Computed values

With PBEsol, we obtain for Sr2Pd4As3 (strontium palladium arsenide) [#119] a min. optical phonon freq. at Γ (imag. as negative) of 61.95 1/cm. Calculations on Sn substituting for Cd in chalcopyrite CdSiAs2 [I-42d] (1 in 8) with HSE06 yield a calculated maximum bandgap in the neighbourhood of the Fermi energy of 0.336 eV, a calculated E_LUMO − E_HOMO of 0.000 eV and a maximum local spin moment of 0.000 Bohr magnetons. In the lab, undoped CdSiAs2 (chalcopyrite, I-42d) shows a band gap of 1.55 eV. Calculations on CePd2Al2In6 intermetallic [#12] with PBEsol (remark: doubtful) yield a density of states within about 0.4 eV of the Fermi energy of 0.922 states/eV per atom. Calculations on a neutral Ba interstitial in Ba2CaAu [R3m] (28-atom cell) with HISS (remark: doubtful: the cell, or its vacuum, may be too small for this result) yield a density of states within about 0.4 eV of the Fermi energy of 0.940 states/eV per atom. Calculations on the Cd4HgSe2Te3 (010) surface [#160] (4.5 Å film) with SG4 yield an electron affinity (EA) of 3.48 eV. Calculations on the (10-10) face of PdNiIn3 intermetallic [#164] (7.7 Å film) with HSE06 yield a WF of 4.31 eV. With HSE06, we obtain for Sn_Ga (16-fold site) in Y7Ga3N2 (yttrium gallium nitride) [#10] (1 in 6) a substitutional energy of -0.62 eV. Calculations on a (0001)-cut slab of AsTe2 (about 11 Å thick) with LDA yield a WF of 5.28 eV. With vdW-DF-cx, we obtain for Ca3PdAl3Ge2 [P31m] a density of states within about 0.4 eV of the Fermi energy of 0.378 states/eV per atom. Calculations on the (0001) face of RuPt2Al4 intermetallic [#166] (13.7 Å film) with PBEsol yield a WF of 4.70 eV. With HSE06, we obtain for Fe_Cu in CuSbTe [#62] (1 in 8) a substitutional energy of 0.50 eV. With r2SCAN+D3(BJ)-ATM, we obtain for the alpha-strontium monouranate (11-20) surface (5.8 Å film) a γ_surf of 1.12 J/m^2. Calculations on TaPdTe2 [P21/c] with LDA yield a calculated energy gap of 0.00 eV. With BLYP, we obtain for distrontium stannate [#64] a calculated maximum bandgap in the neighbourhood of the Fermi energy of 3.182 eV and a calculated E_LUMO − E_HOMO of 3.182 eV. Measurements on it find an optical gap of 4.6 eV (roughly, at an unstated temperature, by optical absorption). Calculations on TiWMoAl intermetallic [#216] with MVS yield a density of states within about 0.4 eV of the Fermi energy of 0.832 states/eV per atom. With LDA, we obtain for NbMoAs2 (niobium molybdenum arsenide) [#7] a calculated energy gap of 0.00 eV.